{"compound": "Ni₂AgIO₆", "space_group": "#146", "method": "MS0", "maximum site-projected spin moment [μB]": 1.477}
{"compound": "Ga₂InTe₃", "system": "neutral Ga on the Te site (site 6 of 6) in a sheet, 36-atom cell", "method": "r²SCAN", "maximum site-projected spin moment [μB]": 0.170}
{"compound": "TiMnF₆(001)", "space_group": "#225", "system": "7.9 Å film", "method": "r2SCAN+rVV10", "maximum site-projected spin moment [μB]": 4.317}
{"compound": "Pd₉V₂Y", "space_group": "#123", "system": "Au-on-Pd substitution (site 2 of 4), 1 in 18", "method": "r²SCAN", "maximum site-projected spin moment [μB]": 1.672}
{"compound": "Th3P4-type U₃Sb₄", "method": "PBEsol", "remark": "doubtful: the moment doesn't fit the electron count, so bands are partly filled on this k-mesh", "maximum site-projected spin moment [μB]": 1.843, "measured": "ordered moment = 2.36 μB (Th3P4 type, for U, U5-6 sites, net moment along [001])"}
{"compound": "CoI₂O₆", "space_group": "#4", "method": "HSE06", "maximum site-projected spin moment [μB]": 2.711}
{"compound": "CoFe₂Sr₃O₉", "space_group": "#164", "system": "Ta-on-Sr substitution (site 1 of 2), 1 in 9", "method": "HSE06", "maximum site-projected spin moment [μB]": 3.449}
{"compound": "CrPO5", "space_group": "P4/n", "system": "sheet, 1 layer", "method": "optPBE-vdW", "maximum site-projected spin moment [μB]": 1.005}
{"compound": "monoclinic wolframite-type WCuO₄", "method": "AM05", "remark": "not the ground state; doubtful: the smearing may have much effect on the result", "maximum site-projected spin moment [μB]": 0.012, "measured": "WCuO4 (triclinic cuproscheelite, P-1): ordered moment = 0.67 μB (for Cu)"}
{"compound": "Ba3HfSn2O9", "space_group": "P-3m1", "system": "In substituting for Sn, 1 in 6", "method": "PBEsol", "maximum site-projected spin moment [μB]": 0.058}
{"compound": "Cs₂CO₃", "space_group": "#14", "system": "neutral Cs monovacancy (12-fold site), 24-atom cell", "method": "LDA", "maximum site-projected spin moment [μB]": 0.095}
{"compound": "GeSi₅", "space_group": "#9", "system": "neutral Si monovacancy (site 2 of 5), 72-atom cell", "method": "HSE06", "maximum site-projected spin moment [μB]": 0.231}
{"compound": "NiCs₂Cl₅", "space_group": "#107", "method": "HSE06", "maximum site-projected spin moment [μB]": 0.969, "hole effective mass (harmonic mean over directions) [m_0]": 1.757}
{"compound": "CrCsSe₂(112̄0)", "space_group": "#166", "system": "3.9 Å film", "method": "HSE06", "maximum site-projected spin moment [μB]": 3.201}
{"compound": "CrCuSrS₃", "space_group": "#11", "method": "PBEsol", "maximum site-projected spin moment [μB]": 2.707}
{"compound": "ilmenite NiTiO3", "space_group": "R-3", "method": "PBEsol+U", "remark": "not the ground state", "maximum site-projected spin moment [μB]": 1.736, "measured": "ordered moment = 2.3 μB (for Ni, neutron diffraction)"}